Computed values

According to GLLB-SC, tetragonal ordered Ge0.25Si0.75O2 (P-4, no. 81) (+3% strain applied along the [100] axis) has an effective mass of electrons of 0.69 mₑ.
According to PBE+U, Na4Cr3Fe3O12 (F222) has a largest local magnetic moment (spin contribution) of 4.190 Bohr magnetons.
Measurements on CuTi (P4/mmm) find a volume of 14.08 Å³/atom (diffraction). According to GGA-PBEsol, hexagonal CuTi (P-6m2, no. 187) has an average volume per atom of 13.8 Å³ per atom.
At the SevenNet-0 (machine-learned potential) level, tetragonal HfSnO4 (P-421m, no. 113) (+3% strain along [110], no Poisson relaxation) shows an energy relative to the unstrained structure of 12.07 meV per atom and a uniaxial stress σ (positive in tension) of 9.762 GPa.
At the GGA-PBE level, SrFe5P3 (Cmcm) shows a formation energy of -0.57 eV per atom.
At the GGA-PBEsol level, rhombohedral ordered Cd0.4Zn0.6S (R3m, no. 160) (ε_biax = +3.6% in the (0001) plane, all other strains zero) shows a reciprocal of the direction-averaged inverse hole effective mass of 0.360 mₑ, an energy relative to the unstrained structure of 23.39 meV per atom and a mean in-plane stress (negative in compression) of 4.778 GPa.
At the HSE06@PBE level, monoclinic ordered MoS0.25Se1.75 (Pm, no. 6) (+2.4% strain applied along the [100] axis) shows a theoretical smallest direct gap of 1.518 eV.
In experiments on AgNO2 (Imm2), a = 3.528, b = 6.172, c = 5.181 Å (diffraction, on the paper's own axes). In experiments on unstrained AgNO2 (orthorhombic, Imm2), the density is 4.453 g/cm³ (299 K). At the r²SCAN+D3(BJ) level, orthorhombic AgNO2 (silver nitrite) (Imm2, no. 44) (+1.2% strain applied along the [100] axis) shows a length of lattice vector a of 3.241 Å, a b of 6.322 Å, a lattice parameter c of 5.121 Å, a mass per unit volume of 4.871 g/cm^3, a mean nearest-neighbour (NN) spacing of 1.503 Å and a mean transverse normal strain of -0.274 %.
According to GGA-PBEsol, cubic Ni2FeSe4 (Fd-3m, no. 227) has a formation energy of -0.30 eV per atom.
According to GGA-PBEsol, hexagonal MoRuP (P-62m, no. 189) (same cell size and shape as ZrMoP) has an electronic density of states at the Fermi level N(EF) of 1.163 states/eV per atom, an electron spin polarization in an energy window around EF of -18.45 % and a largest local magnetic moment (spin contribution) of 0.328 Bohr magnetons.
At the GGA-PBEsol level, cubic SnAlPtMn (F-43m, no. 216) (remark: doubtful: it includes the strain energy of another functional's geometry) shows a formation energy of 0.00 eV per atom.
At the r²SCAN level, Pb3Sn2O7 (Cmcm) shows an average volume per atom of 14.6 Å³ per atom.
At the GGA-PBE level, rhombohedral Al2Li3 (R-3m, no. 166) shows a density of states N(E) averaged over approximately EF ± 0.2 eV of 0.195 states/eV per atom.
According to GGA-PBEsol, cubic TaGe (F-43m, no. 216) has an average volume per atom of 24.3 Å³ per atom.
According to GGA-PBE, monoclinic Hg3Pd7Ba2O14 (C2/m, no. 12) has a shortest Hg–X distance (X in the first shell) of 2.037 Å and a distance from mercury to the furthest atom in its first coordination sphere of 2.418 Å.
According to GGA-PBEsol, rhombohedral Nb3Ta4C7 (R3m, no. 160) has a length of lattice vector a of 3.144 Å, a lattice parameter c of 53.90 Å, a mass per unit volume of 11.73 g/cm^3, a mean nearest-neighbour (NN) spacing of 2.218 Å, a shortest Ta–X distance (X in the first shell) of 2.212 Å and a distance from tantalum to the furthest atom in its first coordination sphere of 2.225 Å.
At the PBE0+D3(BJ)-ATM level, an atomically thin sheet of Ga3In3Se2STe3 (remark: doubtful) shows an IP of 5.53 eV.
At the MACE-MPA-0 (machine-learned potential) level, cubic Laves phase V2Zr (ε_biax = +2.4% in the (001) plane, all other strains zero) shows a lowest zone-center optical phonon frequency (negative if imaginary) of -69.77 cm-1.
At the rev-vdW-DF2 level, NiP2TiSe6 (C2) shows a formation energy of -0.34 eV per atom.
According to GGA-PBE, monoclinic ordered Hg0.25Cd0.75S (Pm, no. 6) (at 4.5 GPa) has a reciprocal of the direction-averaged inverse hole effective mass of 0.267 mₑ.
According to rev-vdW-DF2, beta-silicon tetrabromide (at 0.5 GPa) has an effective mass of electrons of 0.59 mₑ.
According to WC, MgGa2Sb2 (R-3m) has a formation energy of -0.13 eV per atom.
Measurements on ZrO2 (Pca21) find a = 5.26, b = 5.068, c = 5.077 Å (diffraction, on the paper's own axes). Measurements on unstrained ZrO2 (phase not stated) find a density of 6.1 g/cm³ (structural zirconia ceramic). At the GGA-PBE level, orthorhombic ZrO2 (zirconia) (Pca21, no. 29) (+1.6% strain applied along the [001] axis) shows a length of lattice vector a of 5.309 Å, a b of 5.079 Å, a lattice parameter c of 5.212 Å, a mass per unit volume of 5.824 g/cm^3, a mean nearest-neighbour (NN) spacing of 2.079 Å and a shortest Zr–X distance (X in the first shell) of 2.046 Å.
When NaSbF6 (Fm-3m) is measured, the volume is 17.13 Å³/atom (diffraction). According to GGA-PBEsol, cubic NaSbF6 (sodium hexafluoroantimonate) (Fm-3m, no. 225) has an average volume per atom of 18.7 Å³ per atom.
At the GGA-PBEsol level, BaCaHfZrO6 (I-4) (+0.5% biaxial strain in the (100) plane) shows a reciprocal of the direction-averaged inverse hole effective mass of 1.264 mₑ, an energy relative to the unstrained structure of 0.591 meV per atom and a mean in-plane stress (negative in compression) of 1.651 GPa.
At the GGA-PBEsol level, tetragonal stannous fluoride (+1% (001) biaxial strain) shows a theoretical band gap Eg of 3.09 eV.
According to GGA-PBE, cubic Bi (bismuth) (Fm-3m, no. 225) (remark: doubtful) has an E − E(Pm-3m) of 127.2 meV per atom.
At the GGA-PBEsol level, AgNi (P4/mmm) (-1.2% uniaxial strain along [001]) shows a total magnetic moment per atom of 0.15 μB/atom.
At the GGA-PBE level, trigonal Zn3Cd3S4Se2 (P3m1, no. 156) (-2% (0001) biaxial strain) shows an effective mass of electrons of 0.11 mₑ.
According to rigid-ion Morse (force field), rhombohedral SrSnO3 (strontium stannate) (R-3, no. 148) (-3% strain along [0001], no Poisson relaxation) has an energy relative to the unstrained structure of 6.622 meV per atom and a uniaxial stress σ (positive in tension) of -4.884 GPa.
According to LDA, an atomically thin sheet of Sn2Ti2S7Se (uniaxial strain of +3.2% parallel to the shortest primitive vector) has a density of states N(E) averaged over approximately EF ± 0.2 eV of 0.151 states/eV per atom and a σ2D (uniaxial, tensile positive) of 1.963 N/m.
At the GGA-PBEsol level, tetragonal LaSi2TaO8 (I-4m2, no. 119) (at 7.5 GPa) shows an average volume per atom of 11.3 Å³ per atom.